When rhombohedral Ni2Mn3O8 (R-3m) is calculated with r2SCAN+U, the mean atomic volume is 10.1 Å3/atom.
We ran DFT (r2SCAN) on NdP3O9 (C2221) and found that its mean atomic volume is 13.5 Å3/atom. As measured, it has a volume of 13.35 Å³/atom (diffraction).
We ran hybrid DFT (HSE06) on rhombohedral Zn3Al2S6 (R3) and found that its mean atomic volume is 21.1 Å3/atom.
When orthorhombic La2Rh4In3 (Cmce) is calculated with DFT (r2SCAN), the mean atomic volume is 20.6 Å3/atom.
We ran hybrid DFT (HSE06) on tetragonal AgAlBr4 (P-42c) and found that its mean atomic volume is 36.7 Å3/atom.
We ran DFT (r2SCAN) on epsilon-CoSi and found that its mean atomic volume is 10.5 Å3/atom.
We ran r2SCAN+rVV10 on monoclinic Ag3HgI3 (C2/m) and found that its mean atomic volume is 34.9 Å3/atom.
When hexagonal Nd5Sb3 (P6_3/mcm) is calculated with r2SCAN+rVV10, the mean atomic volume is 30.3 Å3/atom.